Computed values

Calculations on orthorhombic CuPO$_2$F$_2$ (space group No. 63) with HSE yield a calculated direct band gap of 3.82 eV.

Calculations on hexagonal Rb (space group No. 194) with r2SCAN+rVV10 yield an average volume per atom of 92.3 Å^3/atom. In the lab, Rb (Im-3m) shows a volume of 88.56 Å³/atom (90 K, diffraction).

With HSE06, intrinsic part, bands filled at 300 K, we obtain for hexagonal PbHg$_2$Pt$_3$ (space group No. 191) a spin Hall conductivity σ$_{SH}$ from the HSE06 hybrid functional of 237 ħ/e S/cm and a SHC for spin along the spin-current direction (HSE06) of 240 ħ/e S/cm.

With r2SCAN, of the electrons alone, at long wavelengths, we obtain for Th2(CN2)N2 (space group Cmce) a n of 2.450 and a linear birefringence of 0.317.

Calculations on rhombohedral ordered Hf$_{0.5}$Zr$_{0.5}$OSe (space group No. 146) with r2SCAN with independent particles and HSE06's gap, at long wavelengths yield a long-wavelength birefringence in the independent-particle approximation of 0.000.

With r²SCAN, we obtain for rhombohedral Ag$_3$CuMg$_5$Dy (space group No. 160) a crystallographic density D$_x$ of 5.77 g/cm^3, a decomposition energy ΔE$_d$ (compound minus competing phases) of 47 meV atom⁻¹ and a N(E$_F$) of 0.47 per eV per atom.

With r2SCAN with spin-orbit coupling, by independent particles and with the shift to HSE06's gap, we obtain for tetragonal Ba$_2$OTe (space group No. 129) (gap: HSE06, wavelength: 589, thickness: 500) a difference in optical absorption threshold between polarizations including spin-orbit interaction of 0.82 eV, an absorption coefficient α at λ = 589 nm (SOC included) of 0.00 per μm, a maximum theoretical photovoltaic efficiency of a 500 nm thick absorber layer including spin-orbit coupling of 9.3 % and an independent-particle electronic dielectric constant ε$_∞$ with SOC of 4.87.

Calculations on trigonal ZnBaO$_2$ (space group No. 152) with r2SCAN, of the electrons alone, at long wavelengths yield a n of 1.970 and a linear birefringence of 0.012.

With r²SCAN, we obtain for tetragonal ordered ZnTe$_{0.25}$S$_{0.75}$ (space group No. 121) an electronic dielectric constant of 6.10, a frequency of the lowest Γ-point optical mode of 79 cm⁻¹, a highest optical phonon frequency for q → 0 including the nonanalytic term of 327 cm⁻¹ and an inverse effective dielectric constant (1/ε$_∞$ − 1/ε_0) of 0.0570.

Calculations on tetragonal Nb$_2$TaGe (space group No. 131) with r²SCAN yield an average volume per atom of 17.0 Å^3/atom.

With GGA-PBEsol, we obtain for tetragonal BePdLi (space group No. 129) an average volume per atom of 12.7 Å^3/atom.

With r2SCAN+rVV10, we obtain for monoclinic WY$_2$O$_6$ an average volume per atom of 12.3 Å^3/atom. When WY2O6 (P212121) is measured, the volume is 12.98 Å³/atom (diffraction).

With a learned potential, harmonic, on a structure that the potential relaxed and DFT didn't, we obtain for monoclinic RuBa$_3$C$_4$N$_4$ (space group No. 8) a minimum optical mode frequency at Γ from a machine-learning force field (MLFF, imaginary modes negative) of 43 cm⁻¹, a ML-potential frequency of the top Gamma-point phonon excluding the LO shift of 1881 cm⁻¹, a lowest phonon frequency at cell-doubling wavevectors from a machine-learning potential (negative if imaginary) of -35 cm⁻¹, a MLIP minimum phonon frequency ω$_{min}$ (negative if imaginary, otherwise 0) of -35 cm⁻¹ and a maximum phonon frequency (machine-learning potential) of 1920 cm⁻¹.

Calculations on orthorhombic BaKI$_3$ (space group No. 62) with r2SCAN+rVV10 yield a crystallographic density D$_x$ of 4.25 g/cm^3, a decomposition energy ΔE$_d$ (compound minus competing phases) of 23 meV atom⁻¹ and an energy of cohesion of 3.41 eV atom⁻¹.

Calculations on beta-ZrNCl with r2SCAN+rVV10 yield a crystallographic density D$_x$ of 4.50 g/cm^3, a decomposition energy ΔE$_d$ (compound minus competing phases) of -194 meV atom⁻¹ and an energy of cohesion of 6.22 eV atom⁻¹.

With r2SCAN+rVV10, we obtain for tetragonal NiTi$_3$N (space group No. 140) a formation energy per atom of -1.03 eV atom⁻¹.

With r²SCAN, we obtain for hexagonal TaNaS$_2$ (space group No. 194) an average volume per atom of 17.6 Å^3/atom.

Calculations on hexagonal SnAuSb (space group No. 194) with r2SCAN, for the best-conducting or the mean polarisation yield a lowest plasmon energy ħω_p (highest-conductivity or averaged polarization) of 14.19 eV.

With r²SCAN, we obtain for tetragonal Pb$_2$Al$_8$Tl$_2$Cu$_3$ (space group No. 139) an Allen-Dynes logarithmic average frequency ω$_{ln}$ calculated with the r2SCAN functional of 6.1 meV, a clean-limit London penetration depth (r2SCAN) of 49 nm, an intrinsic coherence length ξ$_0$ from r²SCAN of 402 nm, a relative width of the superconducting gap distribution on the Fermi surface (r2SCAN functional) of 109 % and a λ⟨ω²⟩ (r2SCAN) of 166 meV².

Calculations on Hg2WO4 (space group C2/c) with HSE yield a calculated direct band gap of 2.94 eV.

Calculations on GaPO4 (space group Pnma) with r²SCAN yield an electronic dielectric constant of 2.99, a min. optical phonon freq. of 76 cm⁻¹, a highest optical phonon frequency for q → 0 including the nonanalytic term of 1245 cm⁻¹ and an inverse effective dielectric constant (1/ε$_∞$ − 1/ε_0) of 0.220. Measurements on GaPO4 (P3121) find an electronic permittivity of 2.57 (optical).

With r2SCAN+rVV10, we obtain for monoclinic CrOBr$_2$ (space group No. 12) an average volume per atom of 20.1 Å^3/atom.

With r²SCAN, we obtain for cubic Hf$_4$CN$_3$ (space group No. 221) a crystallographic density D$_x$ of 13.50 g/cm^3, a decomposition energy ΔE$_d$ (compound minus competing phases) of 11 meV atom⁻¹, an energy of cohesion of 7.66 eV atom⁻¹ and a N(E$_F$) of 0.26 per eV per atom.

With HSE06+D3, we obtain for orthorhombic MgLuCsS$_3$ (space group No. 63) a formation energy per atom of -1.93 eV atom⁻¹.